Simulation summary

Formula  Space group  Case  expt.  Theory  Remark  Result
monoclinic RbLiF₂  C2/c  (001)-oriented surface, t_film = 11.6 Å  -  GGA-PBE  -  IP 6.03 eV
rock-salt CsCl  Fm-3m  neutral Cl interstitial, 32-atom cell, Cs-rich  -  PBE+D3(BJ)  doubtful: it includes the strain energy of another functional's geometry  E_form 5.54 eV
trigonal Mo₂SSe₃  P-3m1  neutral S antisite on the Mo site (next to 3 S and 3 Se), simulation box of 36 atoms  -  LDA  -  calculated highest occupied to lowest unoccupied eigenvalue gap 0.000 eV
tetragonal WCu  P4/mmm  (110)-oriented surface, t_film = 14.9 Å  -  GGA-PBE  -  average DOS within approximately ±0.2 eV of the Fermi level 0.828 states/eV per atom
monoclinic Li₂CO₃  -  (001)-oriented surface, t_film = 8.7 Å  -  GGA-PBE  -  specific surface energy 0.17 J m-2
cassiterite (SnO₂)  -  (001)-oriented surface, t_film = 8.1 Å  SnO2 (P42/mnm): ionisation energy 8.6 eV  optB86b-vdW  -  IP 6.59 eV
orthorhombic In₂AlSb₂As  Imm2  (100)-oriented surface, t_film = 8.8 Å  -  GGA-PBEsol  -  IP 4.74 eV
Fe2CoNi  P4/mmm  (110) surface, 5.1 Å film  -  GGA-PBE  -  magnetization M 1.94 Bohr magnetons per atom
AgCuAl2  P4mm  -  -  GGA-PBEsol  doubtful  average DOS within approximately ±0.4 eV of the Fermi level 0.397 states/eV per atom
orthorhombic MgZnO₂  Pmn2₁  (100)-oriented surface, t_film = 6.6 Å  -  GGA-PBE  -  IP 5.78 eV
khatyrkite (Al₂Cu)  -  -  -  PBE+D3  -  average DOS within approximately ±0.4 eV of the Fermi level 0.349 states/eV per atom
cubic Ge₃N₄  I-43d  neutral N-site vacancy, 28-atom cell, N-rich growth conditions  -  MACE-MPA-0+D3(BJ) (machine-learned potential)  -  E_form 1.95 eV
SnPbGe6Te8  Cm  -  -  HSE06@PBE  -  calculated band gap Eg 0.80 eV
CuPt-ordered InGaP2  R3m  -  band gap 1.85 eV (CuPt-ordered, 298 K, ordered alloy, smallest gap observed)  HSE06@PBE  -  calculated minimum direct band gap 1.212 eV
tetragonal RhNiAs  P4/nmm  (100)-oriented surface, t_film = 7.1 Å  -  GGA-PBEsol  -  average DOS within approximately ±0.2 eV of the Fermi level 0.609 states/eV per atom
WMoGeSi3  Amm2  -  -  PET-MAD-S 1.6 (machine-learned potential)  -  V/N 13.7 Å³ per atom
trigonal BeZn₂SSe₂  P3m1  (11-20)-oriented surface, t_film = 3.8 Å  -  r²SCAN  -  specific surface energy 0.26 J m-2
rocksalt TiC  Fm-3m  -  -  r²SCAN+rVV10  -  average DOS within approximately ±0.4 eV of the Fermi level 0.135 states/eV per atom
orthorhombic AgCuS  Pnma  Cd replacing Cu, 12.5% Cd-doped  -  GGA-PBE  -  calculated highest occupied to lowest unoccupied eigenvalue gap 0.000 eV
tetragonal LuNi₂Si₂  I4/mmm  neutral Lu antisite on the Ni site, -1% biaxial strain in the (001) plane, 25-atom supercell  -  GGA-PBEsol  -  average outward breathing displacement of the defect's nearest neighbours 0.261 Å; max. displacement of host atoms 0.269 Å
rhombohedral Pb₄S₂SeTe  R3m  Br replacing Se, sublattice concentration 1/4  -  GGA-PBE  -  energy of substitution 0.07 eV
monoclinic CdMnCl₄  C2/m  2D form, 2-layer-thick film  -  LDA  -  maximum local spin moment 4.350 μB
tetragonal Ti₄CN  I-4m2  (100)-oriented surface, t_film = 4.2 Å  -  GGA-PBEsol  -  average DOS within approximately ±0.2 eV of the Fermi level 0.802 states/eV per atom
β-Si₃N₄  -  Al replacing Si, sublattice concentration 1/12  -  GGA-PBE  doubtful  total spin moment per cell 0.373 μB; maximum local spin moment 0.187 μB
K2S  Fm-3m  (111) surface, 8.5 Å film  -  HSE06@PBE  -  IP 3.94 eV
CdHgBr₄  -  2D form  -  PBEsol+D3(BJ)  -  electron affinity (EA) 4.35 eV
cubic Pb₂FeTaO₆  Fm-3m  -  Pb2FeTaO6 (alloy, R3m): ordered moment 3.08 μB (for Fe, 10 K, neutron powder diffraction)  r²SCAN  not the ground state  maximum local spin moment 3.964 μB
hexagonal TaNbN₂  P-6m2  -  -  GGA-PBEsol  -  V/N 10.4 Å³ per atom
beta-Sn₃N₄  -  (0001)-oriented surface, t_film = 3.5 Å  Sn3N4 (Fd-3m): ionisation energy 5.9 eV (film)  r²SCAN  -  IP 6.30 eV
Hg3AsSe3SI  P63mc  sheet, 3 layers  -  PBE+D3(BJ)  -  hole effective mass (harmonic mean over directions) 0.485 mₑ
orthorhombic Mg₆SiSn₂  Immm  -  -  GGA-PBE  doubtful: it includes the strain energy of another functional's geometry  formation energy from the elements -0.17 eV atom⁻¹
cubic Ta₃Ti  Fm-3m  (110)-oriented surface, t_film = 4.7 Å  -  r²SCAN  -  work function 4.46 eV